Computed values

| formula | space group | system | functional | remark | result | observed |
|---|---|---|---|---|---|---|
| V2Li2Si5O13 | P-1 | - | DFT-r2SCAN | - | heat of formation -2.76 eV/atom | - |
| Sr2Al6O11 | Pnnm | - | DFT-r2SCAN | - | V/N 11.8 Å^3/atom | volume 11.84 Å³/atom (diffraction) |
| ordered ZnSn0.5Ge0.5P2(110) surface | I-4 | - | HSE06, as a correction to r2SCAN+rVV10 | about 0.4 eV less on a face of like energy | E_vac − E_VBM (HSE06) 5.65 eV; HSE06 electron affinity 3.75 eV | - |
| ferrielectric copper indium phosphorus sulfide | - | - | DFT-r2SCAN | - | bulk modulus 25 GPa | - |
| TiZr2O6 | Pbcn | - | r2SCAN+rVV10 | - | V/N 10.8 Å^3/atom | - |
| silver iron disulfide (AgFeS2) | I-42d | - | DFT-HSE06 | - | calculated E_g (direct) 2.12 eV; calculated band gap in the presence of spin-orbit coupling 1.87 eV | AgFeS2 (I-42d): band gap 0.88 eV (nanostructure, optical measurements on nanowire ensembles) |
| fcc aluminium(111) surface | - | - | the study of adsorption in HSE06+D4 (starting from r2SCAN's structures) | - | energy change on chlorine adsorption using the HSE06 hybrid functional with Grimme's D4 dispersion -1.33 eV | - |
| B19 IrW | Pmma | - | DFT-r2SCAN | - | ΔE_H2O* (r2SCAN) -0.47 eV; ΔE_NH3* (r2SCAN) -0.92 eV; E_ads(H2O) − E_ads(NH3) (r2SCAN) 0.448 eV | - |
| cubic lead(II) titanate | Pm-3m | - | DFT-HSE06 | - | heat of formation -2.33 eV/atom | PbTiO3 (distorted CaTiO3 type, P4mm): formation enthalpy -286.5 kcal/mol (298 K) |
| Ti2ON | P4/mmm | (110) surface | DFT-r2SCAN | - | vacuum work function 2.48 eV | - |
| VMn2Ge(210) surface | Fm-3m | - | r2SCAN+rVV10 | - | E_surf 1.83 J/m^2 | - |
| Ti5HfN6 | C2/m | - | r2SCAN+rVV10 | - | crystallographic density D_x 7.07 g/cc; ΔE vs. competing phases 22 meV per atom; crystal binding energy relative to isolated atoms 7.00 eV/atom; DOS at E_F 0.40 per eV per atom | - |
| orthorhombic CaVO3 | Pnma | - | DFT-r2SCAN | - | largest atomic magnetic moment 0.81 μ_B; net magnetization 0.22 T; FM stabilisation energy against the most favourable competing order 11 meV per magnetic atom | - |
| CuNb2Si2 | Immm | - | DFT-r2SCAN | - | V/N 14.5 Å^3/atom | - |
| CdCuAgSiS4 | Pc | - | DFT-r2SCAN | - | net magnetic moment μ 0.00 μ_B/atom | - |
| NbSc7B24O48 | P1 | - | DFT-r2SCAN | - | modulus of rigidity 27 GPa; Young's modulus 67 GPa | - |